PET-OMAD-S (machine-learned potential) predicts that orthorhombic TlAgTe (Pnma, #62) (+1.6% equibiaxial strain in (001), other strain components zero) has a strain energy of 3.663 meV atom⁻¹ and an average in-plane stress (tensile positive) of 1.300 GPa.
GGA-PBEsol predicts that SrPdO2 (P4/mmm) has a ρ of 6.775 g/cm^3, a mean nearest-neighbour (NN) spacing of 2.172 Å, an a-axis length of 4.033 Å, a lattice parameter c of 3.406 Å and an average of the 8 shortest interatomic distances from the Sr site of 2.639 Å.
rVV10 gives BN (P63/mmc) (+1% biaxial strain in the (0001) plane, other dimensions held) (remark: doubtful) a harmonic mean of the directional hole effective masses of 1.176 m_e.
GGA-PBE gives trigonal TiAl<sub>2</sub>SrO<sub>6</sub> (P-3m1, #164) a computed electronic band gap of 0.83 eV.
r²SCAN predicts that tetragonal RuCaSrO<sub>4</sub> (I4mm, #107) has a N(E) within ~0.2 eV of E<sub>F</sub> of 0.447 states/eV per atom.
GGA-PBE gives trigonal SnGe<sub>4</sub>Si (P3m1, #156) (biaxial ε<sub>∥</sub> = -2.25%, (11-20) plane) (remark: without LO-TO splitting) a maximum zone-center phonon frequency (no LO-TO splitting) of 377 cm^-1.
MACE-MPA-0 (machine-learned potential) gives cubic Cr<sub>2</sub>FeO<sub>4</sub> (Fd-3m, #227) (biaxial ε<sub>∥</sub> = +2%, (001) plane) a volume per atom of 11.3 Å3/atom. As measured, unstrained Cr2FeO4 (Fd-3m) has a volume of 10.50 Å³/atom (diffraction).
GGA-PBEsol gives monoclinic Zn<sub>4</sub>MgCaAs<sub>4</sub> (P2/m, #10) (biaxial ε<sub>∥</sub> = -1.2%, (001) plane) a lowest ω<sub>opt</sub>(Γ) (< 0 if imaginary) of 62.59 cm^-1.
MACE-MPA-0 (machine-learned potential) predicts that tetragonal Mo<sub>2</sub>N (I4<sub>1</sub>/amd, #141) (uniaxial [100] strain of +0.75%) has a strain energy of 0.971 meV atom⁻¹ and an axial stress under uniaxial loading (tensile positive) of 3.358 GPa.
r²SCAN predicts that tetragonal Zn<sub>2</sub>MgO<sub>3</sub> (I-4m2, #119) has a computed electronic band gap of 1.96 eV. Measurements on Zn2MgO3 (alloy, P63mc) find a band gap of 3.99 eV (film, optical transmission).
optB88-vdW gives rhombohedral TiSSe (R3m, #160) a mean Fermi velocity ⟨v<sub>F</sub>⟩ of 1.921 10⁵ m/s.
LAK gives orthorhombic HfSe<sub>2</sub> (Pca2<sub>1</sub>, #29) (remark: doubtful: it includes the strain energy of another functional's geometry) a formation enthalpy of -1.22 eV atom⁻¹.